## CoNi3 [R-3m, No. 166]
DFT-r2SCAN results
density of states N(E) averaged over approximately E_F ± 0.2 eV: 1.073 states/eV per atom
Fermi velocity averaged over the Fermi surface: 3.425 10⁵ m/s
near-E_F spin polarization: -74.16 %
maximum local spin moment: 1.916 μB
experiment: CoNi3 (Fm-3m): ordered moment = 1.9 μB (for Co, neutron diffraction)

## MoNb2N3 [P-3m1]
DFT-PBEsol results
density of states N(E) averaged over approximately E_F ± 0.2 eV: 0.530 states/eV per atom

## Zn3Al2S6 [R3]
DFT-PBE results
m_e*: 0.23 m₀

## Al3P2As [I-4m2]
GFN1-xTB (tight binding) results
G_VRH: 34.77 GPa
isotropic Young's modulus in the Voigt–Reuss–Hill (VRH) scheme: 89.36 GPa
elastic tensor component C11: 123.7 GPa
elastic tensor component C12: 30.69 GPa
elastic tensor component C13: 53.97 GPa
elastic tensor component C33: 98.60 GPa

## InScN2 [P3m1]
DFT-PBEsol results
bulk modulus K: 139 GPa

## ordered Ge0.25Sn0.75O2 [Pmmm, No. 47]
DFT-PBE results
volume per atom: 11.8 Å^3/atom

## AlSb (aluminum antimonide) [I-4m2, No. 119]
DFT-r2SCAN results
density of states N(E) averaged over approximately E_F ± 0.2 eV: 0.361 states/eV per atom
Fermi velocity averaged over the Fermi surface: 12.23 10⁵ m/s

## HfTa [P-3m1, No. 164]
DFT-PBEsol results
volume per atom: 19.6 Å^3/atom

## AuIn [Cmmm]
PBE+D3 results
remark: doubtful
Fermi velocity averaged over the Fermi surface: 9.989 10⁵ m/s

## ordered Mg0.5Zn0.5O [Pmc2_1, No. 26]
DFT-PBE results
a-axis length: 3.305 angstrom
b lattice parameter: 5.677 angstrom
lattice parameter c: 5.233 angstrom
mass density: 4.116 g cm⁻³
average nearest-neighbor distance: 1.988 angstrom

## ordered Hf0.25Ti0.75N [Pm-3m, No. 221]
DFT-r2SCAN results
Voigt-Reuss-Hill Poisson ratio ν_VRH: 0.231
aggregate compressional wave velocity V_P: 8.380 km/s
polycrystalline shear wave velocity: 4.959 km/s
θ_D from elastic constants: 756.1 K

## INNaTi [R3m, No. 160]
DFT-r2SCAN results
density of states N(E) averaged over approximately E_F ± 0.2 eV: 0.231 states/eV per atom
Fermi velocity averaged over the Fermi surface: 2.483 10⁵ m/s
near-E_F spin polarization: 87.89 %
maximum local spin moment: 0.859 μB

## MnTiO3 (manganese titanate) [R3c, No. 161], under 2 GPa
DFT-PBEsol results
remark: doubtful
m_e*: 2.29 m₀

## LaNi2Zn [P6_3/mmc, No. 194], biaxially strained by +3% in the (10-10) plane, cell otherwise fixed
DFT-PBE results
average nearest-neighbor distance: 2.694 angstrom
shortest bond length from Ni to its first coordination sphere: 2.564 angstrom
first-shell Ni bond distance (max.): 2.728 angstrom

## GeN4SiSn [Pm, No. 6], -1.2% biaxial strain parallel to (100)
HSE06@PBE results
calculated band gap E_g: 3.07 eV

## Al2BaO6Pb [P4/mmm, No. 123]
DFT-PBE results
volume per atom: 11.6 Å^3/atom

## HfPtS2Se2, atomically thin sheet, in-plane strain: +3.2%, biaxial
SCAN results
total energy per atom referenced to zero strain: 18.50 meV/atom
average in-plane stress σ_2D (+ tensile, − compressive): 2.477 N/m

## Bi4LaPt4Y3 [Cm, No. 8], biaxially strained by +2.4% in the (001) plane, cell otherwise fixed
PET-OMAD-S (machine-learned potential) results
total energy per atom referenced to zero strain: 17.77 meV/atom
avg. in-plane stress (+ = tension): 4.429 GPa

## ordered Si0.5Ge0.5 [Pmma, No. 51]
GFN1-xTB (tight binding) results
lowest Γ-point phonon frequency excluding acoustic modes (imaginary reported as negative): 82.81 cm⁻¹

## ordered Cs0.75Rb0.25F [Cmmm, No. 65], +0.75% strain applied along the [100] axis
DFT-PBE results
first-shell Rb bond distance (max.): 2.966 angstrom
average strain perpendicular to the loading direction: -0.253 %

## C3Ge2Si5 [Imm2, No. 44], +2% biaxial strain parallel to (001)
DFT-PBEsol results
density of states N(E) averaged over approximately E_F ± 0.2 eV: 0.145 states/eV per atom
total energy per atom referenced to zero strain: 7.321 meV/atom
avg. in-plane stress (+ = tension): 4.524 GPa

## AsFe2I, atomically thin sheet
DFT-PBEsol results
a-axis length: 3.532 angstrom
average nearest-neighbor distance: 2.469 angstrom
thickness between the outermost atoms: 3.629 angstrom

## F6GeNaTl [F-43m, No. 216]
GW (G0W0@PBEsol) results
calculated smallest valence-to-conduction band gap at the same k-point: 8.726 eV

## GeLaPt2Sn [Pmm2, No. 25]
PET-MAD-S 1.6 (machine-learned potential) results
volume per atom: 21.1 Å^3/atom

## InY6Li [P-6m2]
vdW-DF2 results
volume per atom: 30.6 Å^3/atom

## ordered InP0.25As0.25Sb0.5 [P3m1, No. 156], -2.25% biaxial strain parallel to (0001)
DFT-r2SCAN results
calculated band gap E_g: 0.00 eV

## C3GeSn4 [P3m1, No. 156]
DFT-r2SCAN results
remark: doubtful: it includes the strain energy of another functional's geometry
heat of formation: 0.73 eV per atom

## Ge2HfSi2Ta3 [Pm, No. 6]
PET-MAD-S 1.6 (machine-learned potential) results
volume per atom: 16.0 Å^3/atom

## rutile TaO2 [P42/mnm]
DFT-r2SCAN results
density of states N(E) averaged over approximately E_F ± 0.2 eV: 0.411 states/eV per atom

## NiPdSi2 [P2_1, No. 4], -1.5% strain applied along the [001] axis
optB88-vdW results
calculated band gap E_g: 0.00 eV

## Ag2Cl6Sn [Fm-3m, No. 225]
SevenNet-0 (machine-learned potential) results
lowest Γ-point phonon frequency excluding acoustic modes (imaginary reported as negative): -102.6 cm⁻¹

## CsHgBr3 [Pm-3m]
DFT-r2SCAN results
volume per atom: 35.3 Å^3/atom
experiment: volume = 38.42 Å³/atom (diffraction)